DFT results

As measured, CsCuCl3 (hexagonal, P6122) has an ordered moment of 0.58 μB (for Cu, 4.2 K). With HSE03, we obtain for high-temperature hexagonal cesium copper trichloride in P63/mmc, No. 194 a maximum spin magnetic moment on a single atom of 0.542 Bohr magnetons.
When NbSi2 (P6222) is measured, the Debye temperature is 608 K (calorimetric, low-temperature specific heat). When NbSi2 (P6422) is measured, the Poisson's ratio is 0.18 (single crystal, isotropic average of resonant ultrasound elastic constants). With MACE-MPA-0 (machine-learned potential), we obtain for C11b NbSi2 in I4/mmm a c44 of 119.5 GPa, a VRH Poisson's ratio of 0.248, a polycrystalline longitudinal sound velocity of 7.331 km/s, a S-wave velocity of the polycrystalline material of 4.246 km/s and a Debye characteristic temperature from elastic data of 572.5 K.